DFT results

At the PBE+D3 level, Sr3AsCl3 (Pm-3m) (on the lattice of Sr3PCl3) shows a calculated smallest valence-to-conduction band gap at the same k-point of 1.457 eV.
Experimentally, unstrained MoSe2 (P63/mmc) has a smallest direct gap of 1.47 eV (single crystal, optical absorption). According to DFT-r2SCAN, 3R-MoSe2 (R3m) (+1% biaxial strain in the (0001) plane) has a calculated smallest valence-to-conduction band gap at the same k-point of 1.519 eV.
When unstrained SiC (3C, F-43m) is measured, the smallest direct gap is 6.0 eV (298 K). According to DFT-PBE, 4H-SiC (P63mc) (biaxially strained by +1.5% in the (0001) plane) has a calculated smallest valence-to-conduction band gap at the same k-point of 3.340 eV.
According to mBJ, AgCaAs (P63/mmc) has a calculated smallest valence-to-conduction band gap at the same k-point of 0.362 eV.
At the rVV10 level, ordered MoS1.25Se0.75 (Pm) (Pm chemical order, 35% hetero-pairs) shows a calculated smallest valence-to-conduction band gap at the same k-point of 1.057 eV.
According to r2SCAN+rVV10, HgMg2Te3 (Imm2) has a calculated smallest valence-to-conduction band gap at the same k-point of 1.520 eV.
At the revTPSS level, La2YAlO6 (R-3) shows a calculated smallest valence-to-conduction band gap at the same k-point of 4.538 eV.
At the DFT-HSE06 level, ZrHfCa2O6 (Fm-3m) shows a calculated smallest valence-to-conduction band gap at the same k-point of 5.090 eV.